{"compound": "Br₂La₂Sn", "space_group": "R-3m, No. 166", "system": "(0001)-plane biaxial strain: -1%", "method": "PET-OMat-S+D3(BJ) (machine-learned potential)", "energy relative to the unstrained cell [meV/atom]": 0.982, "mean in-plane stress, positive in tension [GPa]": -0.466}
{"compound": "C8H10ClN3O", "space_group": "P-1", "lab value": "volume 10.06 Å³/atom (150 K, diffraction)", "method": "rVV10", "volume [Å³/atom]": 10}
{"compound": "IrRu₃Zr₂", "space_group": "R-3m, No. 166", "system": "+1.5% biaxial strain parallel to (0001), zero out-of-plane strain", "method": "rMS-RPBEl", "energy relative to the unstrained cell [meV/atom]": 11.86, "mean in-plane stress, positive in tension [GPa]": 7.641}
{"compound": "Al₉MoNiTa", "space_group": "R3, No. 146", "system": "P = 5 GPa", "method": "EAM (force field)", "volume [Å³/atom]": 15}
{"compound": "Ag₆GeO₈S", "space_group": "I4₁/amd, No. 141", "system": "(001)-plane biaxial strain: +0.5%", "lab value": "unstrained Ag6GeO8S (I41/amd): volume 14.42 Å³/atom (diffraction)", "method": "DFT (PBEsol)", "volume [Å³/atom]": 14}
{"compound": "CeNiSi", "space_group": "I4₁md, No. 109", "method": "r2SCAN meta-GGA", "calculated band gap [eV]": 0.0}
{"compound": "tetragonal zirconium(IV) oxide", "method": "DFT (PBEsol)", "energy relative to the Pca21 structure [meV/atom]": 8.87}
{"compound": "AgAs₂AuEu₂", "space_group": "P-6m2, No. 187", "system": "uniaxial ε_[1-100] = +3%, ε⊥ = 0", "method": "MACE-MPA-0 (machine-learned potential)", "energy relative to the unstrained cell [meV/atom]": 6.719, "uniaxial stress, positive in tension [GPa]": 2.843}
{"compound": "Bi₂KNbSe₆", "space_group": "C2/m, No. 12", "method": "r2SCAN meta-GGA", "calculated band gap [eV]": 0.3}
{"compound": "ordered GeSe₀.₅Te₀.₅", "system": "isolated sheet, +1.5% uniaxial strain along the shortest lattice vector", "method": "DFT (PBEsol)", "lattice constant a [Å]": 4.116, "lattice constant b [Å]": 4.158, "mean distance to the nearest neighbour [Å]": 2.599, "height between the outermost atoms [Å]": 2.840, "shortest distance from Te to its first shell of neighbours [Å]": 2.715, "longest distance from Te to its first shell of neighbours [Å]": 2.839}
{"compound": "lead metastannate", "space_group": "P4/mbm, No. 127", "method": "r2SCAN meta-GGA", "energy of formation [eV/atom]": -1.6}
{"compound": "Co₆Mn₅Pt", "space_group": "Cmmm, No. 65", "method": "PBEsol+DMFT", "largest lasting moment of a d shell in the paramagnet [μB]": 3.475, "largest instantaneous moment of a d shell [μB]": 3.652}
{"compound": "Ag₂Pd₂Sn₃", "space_group": "Amm2, No. 38", "method": "HSE06 hybrid DFT", "remark": "doubtful: it includes the strain energy of another functional's geometry", "energy of formation [eV/atom]": -0.2}
{"compound": "HNaSeZn", "space_group": "R-3m, No. 166", "method": "HSE06 hybrid DFT", "calculated band gap [eV]": 3.2}
{"compound": "Al₃As₇Ga₂In₂", "space_group": "R3m, No. 160", "method": "r2SCAN meta-GGA", "mean electron mass [m_e]": 0.07}
{"compound": "ordered In₀.₂₅Al₀.₇₅As", "space_group": "Pmm2, No. 25", "method": "r2SCAN meta-GGA", "volume [Å³/atom]": 24}